- C₆H₈O₅ (P2/c, No. 13), at 4 GPa: MACE-MPA-0+D3(BJ) (machine-learned potential) V/N 7.7 Å³ per atom [experimental value: C6H8O5 (P2/c) at ambient pressure: volume = 8.54 Å³/atom (203 K, diffraction)]